Ge2As2STe4 (Cm) by PBE → D$_{calc}$ 5.336 g/cm³, mean nearest-neighbour distance 2.598 Å, unit-cell parameter a 13.35 Å, length of lattice vector b 5.804 Å, lattice constant c 9.459 Å, cell angle beta (conventional cell) 134.7 degrees
BaAl$_2$SnO$_6$ (R32, #155), at p = 1.5 GPa by PBEsol (remark: doubtful: the gap is so narrow that the bands may be inverted) → orientationally averaged effective hole mass (harmonic average) 0.987 m₀
AlSi2NbO8 (I-4m2) by MACE-MPA-0+D3(BJ) (machine-learned potential) → K$_0$ 243 GPa
InGaSb2 (P3m1), -3% biaxial strain in the (0001) plane by PBE (remark: without LO-TO splitting) → highest phonon wavenumber at q = 0 (without LO–TO splitting) 204 cm^-1
PbO, 2D sheet by HSE06 → E$_{vac}$ − E$_{CBM}$ 1.7 eV
MoWO$_5$ (Amm2, #38) by CHGNet 0.3.0 (machine-learned potential) → atomic volume 14 Å^3/atom
B$_2$NAs (P-6m2, #187), constrained to the B$_2$NP lattice by LDA (remark: doubtful: the gap is so narrow that the bands may be inverted) → conduction-band effective mass 0.04 m₀
wurtzite GaN (P6$_3$mc, #186), biaxial ε$_∥$ = -1%, (0001) plane by AM05 → calculated energy gap 2.0 eV [measured: unstrained GaN (wurtzite, P63mc): band gap 3.4 eV (optical)]
Sr$_2$TiSnO$_6$ (I4/m, #87) by LDA → static relative permittivity 28
CoNi$_4$Si$_{10}$ (C2/m, #12), biaxial ε$_∥$ = -1%, (001) plane by PBEsol → N(E) within ~0.4 eV of E$_F$ 0.219 states/eV per atom, strain energy E$_s$ 1.796 meV per atom, mean in-plane normal stress in the tension-positive convention -2.100 GPa
Y$_6$ScInN$_8$ (C2/m, #12) by PET-OMat-S (machine-learned potential) → formation energy -1.5 eV atom⁻¹
Ba$_2$ZrTiO$_6$ (P4mm, #99), biaxial ε$_∥$ = -1.2%, (001) plane by rigid-ion Morse (force field) (remark: doubtful) → atomic volume 14 Å^3/atom
YTaIBr$_7$ (P1, #1) by r²SCAN+rVV10 → calculated E$_g$^dir 1.585 eV
fcc Pb by r2SCAN → N(E) within ~0.2 eV of E$_F$ 0.484 states/eV per atom, average Fermi velocity 14.62 10⁵ m/s
tungstenite (WS$_2$) (P6$_3$/mmc, #194), uniaxial [11-20] strain of -1.5% by r²SCAN+D3(BJ) → atomic volume 18 Å^3/atom [measured: unstrained WS2 (P63/mmc): volume 17.68 Å³/atom (diffraction)]
BN (P-6m2, #187) by rev-vdW-DF2 → atomic volume 9 Å^3/atom [measured: BN (F-43m): volume 5.91 Å³/atom (diffraction)]
chalcopyrite MgSiN$_2$ by PBEsol → elastic stiffness c33 195.1 GPa, elastic stiffness c44 169.3 GPa, isotropic Poisson ratio (VRH) 0.273, polycrystalline longitudinal sound velocity 9.914 km/s, polycrystalline shear wave velocity 5.541 km/s, Θ$_D$ (elastic) 835.7 K [measured: MgSiN2 (Pna21): Poisson's ratio 0.246 (powder), longitudinal speed of sound 10.33 km/s (polycrystal), transverse speed of sound 5.99 km/s (polycrystal), Debye temperature 900 K (polycrystal, from elastic constants)]
W$_2$MoN$_3$ (Imm2, #44) by SevenNet-0 (machine-learned potential) → G$_{VRH}$ 97.39 GPa, Young's modulus (Voigt–Reuss–Hill average) 267.7 GPa, isotropic Poisson ratio (VRH) 0.374, polycrystalline longitudinal sound velocity 6.000 km/s, polycrystalline shear wave velocity 2.689 km/s, Θ$_D$ (elastic) 413.8 K
AuNiIn$_8$ (C222, #21) by PBEsol (remark: without LO-TO splitting) → highest phonon wavenumber at q = 0 (without LO–TO splitting) 188 cm^-1
NaAsSe$_2$ (R-3m, #166) by r²SCAN+rVV10 → atomic volume 23 Å^3/atom [measured: NaAsSe2 (Pc): volume 25.47 Å³/atom (100 K, diffraction)]
Nb2O5 (Cmmm), +1.6% uniaxial strain along [100] by PBEsol → strain energy E$_s$ 2.451 meV per atom, σ (uniaxial, tension positive) 3.742 GPa
Sn$_2$Ge$_5$C (P3m1, #156) by PBEsol → N(E) within ~0.2 eV of E$_F$ 0.253 states/eV per atom
BaTi$_2$FeF$_{11}$ (I4/m, #87) by PBE+U → magnetic moment 0.3 Bohr magnetons per atom
GaAlNBi (Pmm2, #25) by PET-MAD-S 1.6 (machine-learned potential) → G$_{VRH}$ 28.06 GPa, Young's modulus (Voigt–Reuss–Hill average) 74.62 GPa, isotropic Poisson ratio (VRH) 0.330, polycrystalline longitudinal sound velocity 4.016 km/s, polycrystalline shear wave velocity 2.024 km/s, Θ$_D$ (elastic) 251.6 K